We ran DFT-r2SCAN on the (20-1) facet of erbium iron silicide Er2FeSi2 (space group C2/m) and found that its r²SCAN adsorption energy of F is -2.785 eV.
When the calcium manganese silicide CaMnSi (space group P4/nmm) is calculated with DFT-r2SCAN, the formation enthalpy is -0.53 eV/atom.
When the hafnium zirconium carbide HfZr5C4 (space group C2/m) is calculated with DFT-r2SCAN, the net magnetization is 0.00 μB/atom.
When the sodium praseodymium molybdenum oxide NaPrMo2O8 (space group I-4) is calculated with the study of doping limits (r²SCAN, against HSE06's band edges), the p-type dopability limit above the valence band edge is 2.25 eV and the n-type doping limit below the CBM is 0.23 eV.
When the (10-13) facet of Nb-Mn-Al compound Nb2Mn3Al (space group P63/mmc) is calculated with DFT-r2SCAN, the surface formation energy is 2.32 J/m^2.
We ran DFT-r2SCAN on the Mg-Mn-Ni compound MgMn2Ni9 (space group P4/mmm) and found that its net magnetization is 0.99 μB/atom.
We ran DFT-HSE06 on Bi3SbO7 (space group P-1) and found that its calculated Eg (direct) is 3.59 eV and its calculated band-gap energy (incl. SOC) is 3.24 eV. Experiment gives it a band gap of 2.71 eV (powder, UV-vis diffuse reflectance).
We ran DFT-r2SCAN on the Zr-Ni-In compound Zr2Ni2In (space group P4/mbm) and found that its shear modulus is 65 GPa and its elastic modulus (E) is 168 GPa.
When La3Cu28GeO48 (space group Cm) is calculated with r²SCAN+U, the net magnetization is 0.01 μB/atom.
When the indium oxide In2O3 (space group Pnma) is calculated with derived from a search for surface states (r²SCAN) (remark: the crystal distorts in a learned potential), the fraction of the bulk semilocal band gap retained at the surface is 100 %.
When the Li-Tl-Pb compound Li6TlPb (space group R-3m) is calculated with r²SCAN+rVV10, the density is 5.17 g cm⁻³, the formation energy ΔEcp relative to the most competing phases is 7 meV per atom, the cohesive energy is 2.21 eV/atom and the electronic density of states at the Fermi level N(EF) is 0.33 per eV per atom.
When Ba2In2O5 (space group Ima2) is calculated with G0W0 with the Wannier-Mott model (from r²SCAN) (remark: with the binding by the Wannier-Mott model), the calculated optical bandgap at the G0W0/BSE level is 2.41 eV and the lowest direct exciton energy (G0W0+BSE) is 2.42 eV. Experimentally, it has an optical gap of 2.94 eV (at an unstated temperature, by diffuse reflectance spectroscopy, on a polycrystal).
When the gadolinium bismuth sulfide GdBiS3 (space group R3c) is calculated with r²SCAN+rVV10, the electron band mass is 0.91 m₀.
We ran DFT-r2SCAN on the (10-11) facet of barium manganese iridium oxide Ba3Mn2IrO9 (space group R-3m) and found that its surface formation energy is 0.78 J/m^2.
When the (011) facet of Ag2CdSiS4 (space group Pc) is calculated with DFT-r2SCAN, the surface formation energy is 0.30 J/m^2.
We ran DFT-r2SCAN on the (011) facet of Mg-Rh-Sn compound Mg3RhSn (space group Cmcm) and found that its work function is 3.43 eV.